Computed values

crystal; symmetry; case; functional; remark; result; experiment
Sr19SiO20; P21; (010) surface; r²SCAN; may be polar; surface energy 0.6 J/m²; -
C9Sc4V6; #12; -; r²SCAN; -; bulk modulus 219 GPa; -
Li2Se2SiTe; #36; -; r2SCAN+rVV10; -; volume 25 Å³ per atom; -
Bi5FHfN4O19; #1; (001) facet; HSE06, as a correction to r2SCAN+rVV10; from the mean of two unlike faces; "ionisation energy by HSE06 8.80 eV; electron affinity by HSE06 at the most stable face 5.24 eV"; -
MnNi3Al4; R-3m; -; r²SCAN; -; volume 12 Å³ per atom; -
ordered Ba0.5Sr0.5Ru2As2; #123; (001) facet, differently terminated; r²SCAN; -; surface energy 0.9 J/m²; -
Cl5CuNd6O13W2; #2; -; r2SCAN+rVV10; -; formation energy -3.0 eV per atom; -
Fe9O10; P-1; -; r2SCAN+U; -; magnetic moment 0.0 μB per atom; -
GeO6Sr2Zr; #62; -; r²SCAN; -; volume 15 Å³ per atom; -
orthorhombic magnesium silicon nitride; #33; (100) facet; r²SCAN; on (100), C next to Mg, H to N; energy of CH4's fragments side by side in r2SCAN -0.53 eV; -
AgF4Na; #140; -; the study of doping limits (r2SCAN+rVV10, against HSE06's band edges); -; p-type doping limit above the valence-band top -0.37 eV; -
HgIn4Te2Se; P2/m; (10-1) surface; r²SCAN; -; adsorption energy of whole H2O in r2SCAN -0.48 eV; -
NbPSi; #129; -; r²SCAN; -; "density 5.54 g/cm³; energy above competing phases 18 meV/atom; cohesive energy 5.54 eV/atom; states at Fermi level 0.23 per eV per atom"; -
AsOSmZn; #166; -; HSEsol; -; volume 18 Å³ per atom; -
Ca2Li2Sn2Te5; #164; H_{i} center; the study of a defect (r2SCAN+rVV10, against HSE06's band edges); -; defect's formation energy in mid-gap, under the growth that favours it 1.61 eV; -
Al2As4GeZn; #82; -; r2SCAN+rVV10; -; formation energy -0.4 eV per atom; -
NaSe2Si; #2; -; r2SCAN+rVV10; -; "density 3.36 g/cm³; energy above competing phases 1 meV/atom; cohesive energy 3.70 eV/atom"; -
pyrochlore dysprosium titanate; -; -; r²SCAN; -; formation energy -3.7 eV per atom; -
Cs8HfMo6O24; C2/m; -; r²SCAN; -; bulk modulus 25 GPa; -
AsCaO8PZr; #119; -; r²SCAN; -; volume 12 Å³ per atom; -
LaMgO6SrTa; #4; -; HSE; -; volume 13 Å³ per atom; -
N4OSiThY2; #140; -; HSEsol; -; computed band gap 3.1 eV; -
ZGP (ZnGeP2); #112; -; r²SCAN; -; volume 20 Å³ per atom; ZnGeP2 (I-42d): volume 20.05 Å³/atom (diffraction)
aluminium oxychloride (AlOCl); #59; -; HSE; -; computed least direct gap 7.61 eV; -